Calculated properties

Calculations on tetragonal HfZr₃O₈ (space group P4/mmm, #123) with GGA-PBEsol yield a volume of 10.8 Å³ per atom.
With WC, we obtain for tetragonal BaO2 (space group I4/mmm) (+2% uniaxial strain along [100], other dimensions held) a hole mass (harmonic mean over directions) of 2.913 m_e, an energy relative to the unstrained cell of 2.467 meV/atom and a uniaxial stress, positive in tension of 2.663 GPa.
With revPBE, we obtain for cubic perovskite calcium stannate a volume of 13.6 Å³ per atom. As measured, CaSnO3 (Pm-3m) has a volume of 12.28 Å³/atom (diffraction).
With GGA-PBE, we obtain for h-boron nitride (space group P6₃/mmc, #194) (+1% (0001) biaxial strain) a mean electron mass of 0.51 electron masses.
Calculations on cubic WMn (space group Pm3̄m, #221) with GGA-PBEsol (remark: doubtful) yield a density of states at the Fermi level of 1.497 states/eV per atom and a mean Fermi velocity of 3.053 10⁵ m/s.
With GFN1-xTB (tight binding), we obtain for cubic SnGe (space group F4̄3m, #216) (P = 2 GPa) a volume of 27.5 Å³ per atom.
Calculations on orthorhombic Li₂ScTa (space group Pmm2, #25) with GGA-PBE (remark: doubtful: the average over energy may be far from the value at the Fermi level itself, and can even change the other way) yield a density of states within about 0.2 eV of the Fermi level of 0.740 states/eV per atom.
With PET-OMAD-S (machine-learned potential), we obtain for tetragonal In₃PAs₂ (space group I4̄m2, #119) an elastic constant C44 of 35.88 GPa, a Poisson's ratio (Hill average) of 0.293, a Vickers hardness (empirical estimate) of 4.048 GPa, a longitudinal speed of sound in a polycrystal of 4.147 km/s, a transverse speed of sound in a polycrystal of 2.242 km/s and an elastic Debye temperature of 247.5 K.
With GGA-PBEsol, we obtain for tetragonal Co₃Ni₃Sb₂ (space group P4mm, #99) a lattice constant a of 3.662 Å, a lattice constant c of 7.314 Å, a density of 10.10 g/cm³, a mean distance to the nearest neighbour of 2.575 Å, a shortest distance from Co to its first shell of neighbours of 2.564 Å and a longest distance from Co to its first shell of neighbours of 2.596 Å.
With r²SCAN, we obtain for tetragonal SrZrO₃ (strontium zirconate) (space group P4mm, #99) a volume of 14.3 Å³ per atom. Measurements on SrZrO3 (Pnma) find a volume of 13.79 Å³/atom (diffraction).
With GGA-PBEsol, we obtain for Cs2IBr (space group Fm-3m) (+0.8% biaxial strain in the (001) plane) a density of 4.570 g/cm³, a mean distance to the nearest neighbour of 3.821 Å, a shortest distance from I to its first shell of neighbours of 3.821 Å, a longest distance from I to its first shell of neighbours of 3.821 Å and a strain normal to the (001) plane of -0.423 %.
With GGA-PBE, we obtain for GeO2 (space group Fm-3m) an energy relative to the rutile structure of 680.2 meV/atom.
With GGA-PBEsol, we obtain for LiAlS2 (space group R3m) (remark: doubtful) a hole mass (harmonic mean over directions) of 0.839 m_e.
Calculations on trigonal In₂Al₄N₅Sb (space group P3m1, #156) (P = 3 GPa) with rev-vdW-DF2 yield a lattice constant a of 3.176 Å, a lattice constant c of 19.31 Å, a density of 5.210 g/cm³, a mean distance to the nearest neighbour of 2.013 Å, a shortest distance from In to its first shell of neighbours of 2.060 Å and a longest distance from In to its first shell of neighbours of 2.252 Å.
With GGA-PBEsol, we obtain for low cristobalite (silica) a calculated band gap of 5.53 eV. In experiments on SiO2 (phase not stated), the band gap is 9.0 eV (indirect).
Calculations on orthorhombic HfTi₃Si₈ (space group Amm2, #38) with r²SCAN yield a density of states within about 0.4 eV of the Fermi level of 0.259 states/eV per atom.